compound  space group  system  method  result  measured
BaSrCrSnO6  F-43m  -  MS0  density of states within about 0.2 eV of the Fermi level 0.484 states/eV per atom; spin polarisation near the Fermi level 100 %; largest spin moment on one atom 2.086 μB  -
ScAlCl6  -  two-dimensional crystal, under an in-plane biaxial strain of +1.5%  LDA  electron effective mass 1.59 electron masses  -
C6H5NTe3  P2_1/m  at 1 GPa  rVV10  volume 14.2 Å³ per atom  -
As2S2Se  R-3m  +1.5% biaxial (0001) strain at constant perpendicular cell length  SOGGA  theoretical smallest direct gap 0.838 eV  -
beta-V2O5  -  -  HSE06+D3(BJ)  theoretical band gap 2.83 eV  V2O5 (Pmmn): band gap = 2.06 eV (powder, diffuse reflectance)
ZrOs2Sn  Fm-3m  -  r2SCAN+SOC  hole mass (harmonic mean over directions) 0.145 m_e  -
Ti3VWN5  R3m  -  MACE-MPA-0 (machine-learned potential)  volume 9.5 Å³ per atom  -
Ag2InAsTe4  I-4  -  PBEsol  electron effective mass 0.24 electron masses  -